1. D019 Ti₃In in P6₃/mmc, point defect Mg_In, 1 in 6: DFT-PBEsol (remark: doubtful: the average over energy may be far from the value at the Fermi level itself, and can even change the other way) density of states within about 0.4 eV of the Fermi energy 1.201 states/eV per atom
2. Al2AsP in P-4m2, neutral As vacancy, 32-atom cell, from the pure elements: LAK (remark: doubtful: it includes the strain energy of another functional's geometry) E_form 4.5 eV
3. MnZnTe2 in P-4m2: DFT-PBE maximum atom-resolved spin moment 4.585 μ_B
4. Ta2Mo in Fmmm, (001) surface, 20.4 Å film: EAM (force field) γ_surf 2.1 J/m2
5. Sn₂GeSiO₈ in Cmm2: DFT-PBEsol enthalpy of formation -2.0 eV atom⁻¹
6. SrPbGeO₄ in P2₁2₁2₁, point defect N_O (site 1 of 4), 1 in 16: DFT-PBE net spin magnetization integrated over the cell 1 μ_B
7. HfTiSe₄ in C2/m: r²SCAN+rVV10 (remark: doubtful: the gap is so narrow that the bands may be crossed or inverted) calculated minimum vertical band gap 0.151 eV
8. lead telluride in P6₃/mmc, (010) slab, 11.6 Å film: PET-OMAD-S (machine-learned potential) γ_surf 0.3 J/m2
9. VCo₂Ni in R-3m: LAK (remark: doubtful) magnetic moment per atom 0.3 μB/atom
10. C15 MgZn₂ in Fd-3m: DFT-r2SCAN density of states within about 0.4 eV of the Fermi energy 0.248 states/eV per atom
11. InAl₂PAs₂ in Cm, (010) slab, 6.1 Å film: HSE06@PBE calculated minimum vertical band gap 1.398 eV
12. SrCdF₄ in P4/mmm: DFT-PBEsol highest zone-center phonon frequency of the computed cell 376.6 1/cm
13. dicobalt boride in I4/mcm, point defect Cl_B, 1 in 8: DFT-PBEsol density of states within about 0.4 eV of the Fermi energy 1.054 states/eV per atom, spin polarization ratio near the Fermi energy -50.16 %, maximum atom-resolved spin moment 0.948 μ_B
14. cubic BAs in F-43m: PET-OMAD-S (machine-learned potential) speed of sound (longitudinal, polycrystalline) 7.276 km s⁻¹, aggregate shear-wave velocity VS 4.527 km s⁻¹, Debye characteristic temperature from elastic data 621.8 K [experimental value: Debye temperature 800 K (zincblende)]
15. MgSiAs₂O₈ in Amm2, neutral point defect V_As (site 1 of 2), 24-atom cell: DFT-r2SCAN mean outward NN displacement Δr around the defect -0.125 Å, maximum host-atom displacement Δr_max 0.701 Å
16. Ge₂As₂Te₅ in P-3m1: PBE+rVV10L calculated maximum gap around the Fermi energy 0.339 eV, calculated energy gap between occupied and unoccupied states 0.339 eV
17. MnCoF₄, film, in (100) orientation,, about 10 Å thick ({110} on the underlying tetragonal axes): PBE+U (remark: not the ground state) conduction band minimum below the vacuum level 3.9 eV
18. In₂SnSiO₇ in Cm, (010) slab, 13.3 Å film: DFT-PBE (remark: doubtful: it includes the strain energy of another functional's geometry) γ_surf 1.0 J/m2
19. ZrNb₂TaSi₈ in C222: rev-vdW-DF2 density of states within about 0.4 eV of the Fermi energy 0.300 states/eV per atom
20. SnSi₄C₃Ge₂ in Cm, neutral point defect C_Ge (3-fold site), 30-atom cell, from the pure elements: PET-OMAD-S (machine-learned potential) E_form -0.5 eV
21. W₄Ge₃Si₅ in Amm2, neutral point defect V_W (next to 6 Ge and 4 Si), 24-atom cell: DFT-r2SCAN mean outward NN displacement Δr around the defect -0.033 Å, maximum host-atom displacement Δr_max 0.084 Å
22. nickel disilicide in Fm-3m: RPBE (remark: doubtful: it includes the strain energy of another functional's geometry) enthalpy of formation -0.3 eV atom⁻¹ [experimental value: formation enthalpy -0.325 eV/atom (298 K)]
23. WMoTeSe₃, two-dimensional crystal: PET-MAD-S 1.6 (machine-learned potential) enthalpy of formation -0.5 eV atom⁻¹
24. InAs, (110) film, about 9 Å thick: DFT-PBEsol valence band maximum below the vacuum level 4.9 eV
25. CaCH2O3Cl in C2/m, neutral Cl vacancy, 32-atom cell: DFT-PBEsol mean outward NN displacement Δr around the defect 0.158 Å, maximum host-atom displacement Δr_max 0.262 Å
26. germanium: DFT-PBE ν (Hill average) 0.181, speed of sound (longitudinal, polycrystalline) 4.772 km s⁻¹, aggregate shear-wave velocity VS 2.979 km s⁻¹, Debye characteristic temperature from elastic data 335.7 K [experimental value: Poisson's ratio 0.207 (isotropic average of measured elastic constants), longitudinal speed of sound 5.295 km/s (cubic, 0 K), transverse speed of sound 3.207 km/s (cubic, 0 K), Debye temperature 378 K (diamond cubic, calorimetric, from low-temperature heat capacity)]
27. Zr₂VN₃ in P-3m1, (10-10) slab, 8.1 Å film: DFT (LDA) (remark: doubtful) density of states within about 0.2 eV of the Fermi energy 0.516 states/eV per atom
28. AlGaN2 in P3m1, neutral N-on-Al antisite, 36-atom cell, from the pure elements: DFT (LDA) E_form 9.1 eV
29. Cu₆Hg₃As₄S₁₂ in R3, neutral point defect V_As (site 2 of 2), 25-atom cell: DFT-PBEsol mean outward NN displacement Δr around the defect -0.095 Å, maximum host-atom displacement Δr_max 0.237 Å
30. TiTaSi₄ in C2/m: DFT-r2SCAN (remark: doubtful: it includes the strain energy of another functional's geometry) enthalpy of formation -0.4 eV atom⁻¹
31. SiSn in Cm, point defect In_Si (site 5 of 5), 1 in 15: TPSS (remark: doubtful: it includes the strain energy of another functional's geometry) substitutional energy 0.3 eV
32. hcp yttrium in P6₃/mmc, (10-11) slab, 8.2 Å film: DFT-PBE E_vac − EF 3.2 eV [experimental value: Y (P63/mmc): work function 3.1 eV (photoelectric measurement)]